Formula  Space group  Functional  Result  experiment
KZn4B3O9  P2/c  r²SCAN  calculated least direct gap 3.45 eV  -
Al2Se3O9  P6_3/m  r²SCAN  calculated least direct gap 5.38 eV  -
TlInS2  R-3m  r²SCAN  calculated least direct gap 1.61 eV; calculated band gap with spin-orbit coupling 0.90 eV  TlInS2 (layered, C2/c): band gap 2.28 eV (fundamental absorption edge); TlInS2 (monoclinic layered, C2/c): smallest direct gap 2.28 eV (300 K, optical measurements)
SnHfO3  R-3  r2SCAN+rVV10  calculated least direct gap 3.52 eV; calculated band gap with spin-orbit coupling 2.43 eV  -
AlGa3O6  R-3  r²SCAN  calculated least direct gap 4.36 eV  Al0.5Ga1.5O3 (alloy, monoclinic beta, C2/m): band gap 5.15 eV (film, XPS energy loss onset)
CuAuSe4  P21/m  r²SCAN  calculated least direct gap 0.66 eV; calculated band gap with spin-orbit coupling 0.13 eV  optical gap 0.52 eV (roughly, at room temperature, by diffuse reflectance)
YNaO2  C2/c  r²SCAN  calculated least direct gap 5.09 eV  -
A-type Gd2O3  -  r²SCAN  calculated least direct gap 4.49 eV  Gd2O3 (C2/m): optical gap 5.1 eV (roughly, at an unstated temperature, by electron energy-loss spectroscopy, on a thinned polycrystal)